DFT results

InCdAs2 (#10); r²SCAN; mean distance from the Cd site to its 6 nearest neighbours: 2.915 Å
In3GaAsPSb2 (Cm), -1.5% biaxial strain in the (001) plane, other dimensions held; PET-OMAD-S (machine-learned potential) (remark: without LO-TO splitting); highest zone-center phonon frequency: 341 cm-1
KNaCu2Se2 (#164), -3% biaxial strain in the (0001) plane, other dimensions held; r²SCAN; lowest optical phonon at the zone centre (negative if imaginary): 55.21 cm⁻¹
ordered AlAs0.2Sb0.8 (#160); SCAN (remark: doubtful: it includes the strain energy of another functional's geometry); formation energy: -0.26 eV/atom
Ta2Ni (#69); HSE; density of states within about 0.4 eV of the Fermi level: 0.698 states/eV per atom
CaCd2ZnS4 (#160); HSE; computed band gap: 2.43 eV
CeCoGe3 (#42); r2SCAN+rVV10; volume: 17.6 Å³/atom; vs expt.: CeCoGe3 (I4mm): volume 18.34 Å³/atom (diffraction)
Cu4TiTe3S (#8); GGA-PBEsol (remark: doubtful); static dielectric constant: 13.9
Zr2CuAl2 (P4/mbm); r2SCAN+rVV10 (remark: doubtful: it includes the strain energy of another functional's geometry); formation energy: -0.41 eV/atom
Co2Pt2CuAl (#99); LDA; computed band gap: 0.00 eV
Ba2TiPbO6 (Fm-3m); rSCAN; mean electron effective mass: 0.37 m_e
LuAP (LuAlO3) (#167); SevenNet-0 (machine-learned potential); volume: 10.1 Å³/atom
SnSe2O6 (#14), +2.4% biaxial strain in the (100) plane, other dimensions held; HSE; computed band gap: 4.65 eV
Sn3Ge3S2Se2Te2 (Cm); r²SCAN (remark: doubtful: it relaxed to a cell whose proportions differ from the given one's by over 8%); computed band gap: 0.61 eV
K4H2O2BrCl (#6); vdW-DF-C09; formation energy: -1.79 eV/atom
SrK2SiS3Se (#1); r²SCAN; mean electron effective mass: 0.36 m_e